DFT results

With r2SCAN meta-GGA, we obtain for cubic magnesium peroxide (remark: doubtful) a reciprocal of the direction-averaged inverse hole effective mass of 3.829 mₑ.
Calculations on Sr3In4O9 (R32) with r2SCAN meta-GGA (remark: doubtful) yield a reciprocal of the direction-averaged inverse hole effective mass of 1.962 mₑ.
Calculations on lanthanum dititanate (P21) with SCAN+rVV10 yield a reciprocal of the direction-averaged inverse hole effective mass of 2.177 mₑ.
With DFT (PBEsol), we obtain for Li2ZnSiS2Te2 (C2) a reciprocal of the direction-averaged inverse hole effective mass of 1.101 mₑ and a median optical transition energy E_med of 4.994 eV.
Calculations on AgAlSnS4 (C2) (in the AgAlGeS4 lattice) with DFT (PBEsol) yield a reciprocal of the direction-averaged inverse hole effective mass of 1.507 mₑ.
With r²SCAN+D3(BJ)-ATM, we obtain for Sn2HfO4 (P42/mbc) a reciprocal of the direction-averaged inverse hole effective mass of 1.534 mₑ.
Calculations on tetragonal zirconium dioxide (shear strain of +0.75% between the [001] and [110] directions) with WC (remark: doubtful) yield a reciprocal of the direction-averaged inverse hole effective mass of 1.590 mₑ.
With HLE16, we obtain for LiBaOH (P4/nmm) (remark: doubtful) a reciprocal of the direction-averaged inverse hole effective mass of 1.060 mₑ.
Calculations on C6H18Cr2N12 (R-3) (at 1 GPa) with r2SCAN meta-GGA (remark: doubtful) yield a reciprocal of the direction-averaged inverse hole effective mass of 5.509 mₑ.
With DFT (PBEsol), we obtain for γ-MgH2 (Pbcn) a reciprocal of the direction-averaged inverse hole effective mass of 1.080 mₑ, a Hill-averaged shear modulus G_H of 32.61 GPa, a polycrystalline Young's modulus (Hill) of 80.06 GPa, a Voigt-Reuss-Hill Poisson ratio ν_VRH of 0.228, a v_L (polycrystal) of 7.888 km/s and a v_t (polycrystal) of 4.684 km/s.
With WC, we obtain for NaBaHgBi (F-43m) (under biaxial strain of +1.5% in the (111) plane) (remark: doubtful) a reciprocal of the direction-averaged inverse hole effective mass of 0.210 mₑ.
With PBEsol+SOC, we obtain for Ga3Al3P4As2 (P3m1) a reciprocal of the direction-averaged inverse hole effective mass of 0.254 mₑ, a Hill-averaged shear modulus G_H of 46.37 GPa, a polycrystalline Young's modulus (Hill) of 116.7 GPa, an elastic stiffness c11 of 150.6 GPa and an elastic stiffness c12 of 49.51 GPa.
With vdW-DF, we obtain for C2H6Cd (P21/c) (remark: doubtful) a reciprocal of the direction-averaged inverse hole effective mass of 1.964 mₑ.
Calculations on Rb2CdSnTe4 (I-42m) with r2SCAN meta-GGA yield a reciprocal of the direction-averaged inverse hole effective mass of 0.762 mₑ, a Hill-averaged shear modulus G_H of 10.24 GPa, a polycrystalline Young's modulus (Hill) of 25.66 GPa, an elastic stiffness c11 of 29.05 GPa and an elastic stiffness c12 of 10.39 GPa.
With DFT-LDA, we obtain for 2H-tungsten diselenide a reciprocal of the direction-averaged inverse hole effective mass of 0.838 mₑ and a median optical transition energy E_med of 4.231 eV. As measured, WSe2 (2H (Bernal-stacked) bilayer, P63/mmc) has a hole mass of 0.38 m_e (few layers, 2 layers, scanning SET compressibility).
Calculations on KPH (P1) with SCAN yield a reciprocal of the direction-averaged inverse hole effective mass of 2.012 mₑ.
Calculations on GaAl4As2Sb3 (I-4m2) with DFT (PBEsol) yield a reciprocal of the direction-averaged inverse hole effective mass of 0.164 mₑ, a Hill-averaged shear modulus G_H of 32.09 GPa, a polycrystalline Young's modulus (Hill) of 81.53 GPa, an elastic stiffness c11 of 108.1 GPa and an elastic stiffness c12 of 25.05 GPa.
With TASK, we obtain for GeFBr (P21/m) (on the lattice of SnFBr) a reciprocal of the direction-averaged inverse hole effective mass of 0.950 mₑ.
With rVV10, we obtain for C4H10NO5Re (Pca21) (at 0.5 GPa) (remark: doubtful) a reciprocal of the direction-averaged inverse hole effective mass of 6.751 mₑ.
With r²SCAN+D3(BJ), we obtain for MgSb4O8 (P-1) a reciprocal of the direction-averaged inverse hole effective mass of 1.428 mₑ.
Calculations on Ag2In2STe3 (C2) with r2SCAN meta-GGA yield a reciprocal of the direction-averaged inverse hole effective mass of 0.188 mₑ.
With DFT (PBEsol), we obtain for Rb5AuO2Se (P4/mmm) (remark: doubtful) a reciprocal of the direction-averaged inverse hole effective mass of 1.958 mₑ.
With TASK, we obtain for Mg2VO3 (Immm) (remark: doubtful) a reciprocal of the direction-averaged inverse hole effective mass of 3.649 mₑ.
Calculations on C7H5NO5 (P-1) with rVV10 yield a reciprocal of the direction-averaged inverse hole effective mass of 2.827 mₑ.
Calculations on Ba2PbTiO6 (Fm-3m) (under biaxial strain of +2% in the (001) plane) with GLLB-SC (remark: doubtful) yield a reciprocal of the direction-averaged inverse hole effective mass of 1.531 mₑ.
With r2SCAN meta-GGA, we obtain for CsKTeSe (P3m1) (+2.4% uniaxial strain along [11-20], other dimensions held) a reciprocal of the direction-averaged inverse hole effective mass of 1.832 mₑ, an E_strained − E_unstrained of 1.682 meV per atom and a uniaxial tensile stress (negative in compression) of 0.535 GPa.
With DFT (PBEsol), we obtain for Sb7O5F11 (C2) (remark: doubtful) a reciprocal of the direction-averaged inverse hole effective mass of 3.526 mₑ.
With r²SCAN+D3(BJ), we obtain for cinnabar-type mercuric selenide (P3221) (at 0.5 gigapascals) a reciprocal of the direction-averaged inverse hole effective mass of 1.827 mₑ. As measured, HgSe (zinc blende, F-43m) at ambient pressure has a hole mass of 0.78 m_e (single value).
With r2SCAN meta-GGA, we obtain for TiSn3S7Se (R3m) (-2% axial strain in the [0001] direction) (remark: doubtful) a reciprocal of the direction-averaged inverse hole effective mass of 0.967 mₑ.
With DFT (PBEsol), we obtain for Na4Li4HfZrO8 (P-1) (remark: doubtful) a reciprocal of the direction-averaged inverse hole effective mass of 1.374 mₑ.
Calculations on arsenic pentachloride (C2/m) (at 1.5 gigapascals) with TASK (remark: doubtful) yield a reciprocal of the direction-averaged inverse hole effective mass of 1.373 mₑ.
Calculations on PbCdSe2 (P63mc) (uniaxially strained by -4.5% along [11-20], zero transverse strain) with r2SCAN meta-GGA yield a reciprocal of the direction-averaged inverse hole effective mass of 1.076 mₑ, an E_strained − E_unstrained of 11.19 meV per atom and a uniaxial tensile stress (negative in compression) of -2.517 GPa.